NiMn3O8·4H2O in P-1 by r2SCAN+rVV10 -> volume 9.5 Å³ per atom
YZrRe₂Os₂ (1 0 0) in C2/m by r2SCAN -> vacuum work function 3.43 eV
AgSb₂Se₆ in P3̄1m by r2SCAN+rVV10 -> crystal density 6.47 g/cm³, energy relative to competing phases 105 meV/atom, atomisation energy per atom 2.86 eV atom⁻¹, N(E_F) 0.47 per eV per atom
Sr₄Ti₃GeO₁₂ in P4/mmm by r2SCAN -> volume 11.7 Å³ per atom
MnIn₁₇Ga₁₈As₃₅S in Pm by r2SCAN+rVV10 -> formation energy -0.38 eV atom⁻¹
MnFeTi₂O₆ in P1 by r2SCAN+U -> elastic shear modulus 69 GPa, elastic modulus (E) 183 GPa
In2Si2O7 in C2/m by HSE06 -> calculated min. direct gap 4.82 eV, calculated E_g^SOC 4.75 eV, crystal density 5.01 g/cm³, energy relative to competing phases -12 meV/atom [measured: density = 5112 kg/m³]
honeycomb-ordered Na₃Ni₂SbO₆ by r2SCAN+U -> formation energy -1.73 eV atom⁻¹
Cs₂Ni₉In₇Sb₄ in R3̄m, spin-unpolarized by r2SCAN+rVV10 -> volume 24.8 Å³ per atom
Ba2PbUO6 in P21/c by r2SCAN -> volume 17.7 Å³ per atom
Ir₂Ga in Pbam by r2SCAN -> volume 14.1 Å³ per atom
Se₈S in P3₁21 by r2SCAN -> formation energy 0.02 eV atom⁻¹
GaTaO₄ in I4₁md by HSE06 -> formation energy -2.50 eV atom⁻¹
ReSiP in P3m1 by r2SCANh -> formation energy -0.27 eV atom⁻¹
alpha-BiB₃O₆ by HSE06 -> calculated energy band gap 5.42 eV [measured: band gap = 4.55 eV (single crystal)]
Sr₅Al₂Sb₆ in Pbam by r2SCAN+rVV10 -> ⟨γ⟩_Wulff 0.74 J m⁻², surface area fraction of the dominant form on the equilibrium crystal shape 35 %, equilibrium morphology flatness 1.17, equilibrium crystal shape (ECS) elongation 1.02, equilibrium crystal shape (ECS) sphericity Ψ 0.93, E_f of a 5 nm nanoparticle -0.799 eV atom⁻¹